When HfO2: the (−111) surface of monoclinic HfO2 with 2 Cl, 2 F and 2 H added, structure f9ef00 is calculated with PBEsol, the energy referenced to the starting point is -0.25 eV.
When ThCu₂ (P6/mmm, #191) is calculated with r2SCAN, the V/N is 19.2 Å3/atom. Experimentally, it has a volume of 19.02 Å³/atom (diffraction).
When Ba₅Cl₂F₈ (R3m, #160) (compare: mixture) is calculated with BEEF-vdW against the same mixture, the BEEF-vdW energy relative to the mixture of competing phases is 77 meV/atom.
We ran r2SCAN on SrIF (Pnma) and found that its clamped-ion permittivity ε_∞ computed with the r2SCAN functional is 3.21.
We ran PBE-D3 on trifluoro(methylamino)silane at 200 °C and found that its ΔE of reaction on oxide is -0.50 eV, its common logarithm of the selectivity for the oxide surface is 1.62, its log₁₀ of the saturation dose for coating the hole, in Pa·s is 6.10 and its log10 of the fractional coverage of the slower surface is -1.15.
We ran r²SCAN+D4 on CuScTe₂ (I-42d, #122) and found that its formation enthalpy is -0.73 eV/atom.
When ErCu₂P₂ (P-3m1, #164) is calculated with r2SCAN, the formation enthalpy is -0.84 eV/atom.
When 0.95 µm of GaInP2, doped to 3e16 cm⁻³ is calculated with diode avalanche simulation with ionisation coefficients from HSE06-matched PBE bands and PBE phonons, the V_BR is 48.3 V.
When LiB (P63/mmc) is calculated with PBE, the total magnetic moment per atom is 0.00 μB/atom.
When Ba₂TeF₂ (I4/mmm, #139) is calculated with r²SCAN+rVV10, the V/N is 26.4 Å3/atom.
We ran r2SCAN on Ac₂PtAs (P4/mmm, #123) and found that its total magnetic moment per atom is 0.00 μB/atom.
We ran r2SCAN on La2ScRh3 (Immm) and found that its total magnetic moment per atom is 0.00 μB/atom.
When the (100) facet of MgSnI₄ (C2/m, #12) is calculated with vdW-DF-cx, the E_vac − E_VBM is 5.58 eV.
When the (001) facet of Ni₃ZnB₂ (C2/m, #12) is calculated with r2SCAN (remark: on (001), nearest to Ni), the dissociative adsorption barrier of gas-phase H₂ (r2SCAN) is 0.49 eV, the DFT-r2SCAN transition-state energy for bond cleavage in H₂ is 0.49 eV and the E_ads(dissociated H₂, adjacent fragments, r2SCAN) is -0.18 eV.
We ran r2SCAN on Tl2Ba2Pb3F12 (C2/m) and found that its V/N is 20.2 Å3/atom.
We ran RPBE on C15 ZrIr₂ (compare: structure) and found that its V_0 (RPBE) is 17.28 Å3/atom and its ΔE_f (RPBE) is -0.689 eV/atom. In experiments on it, the volume is 16.61 Å³/atom (diffraction).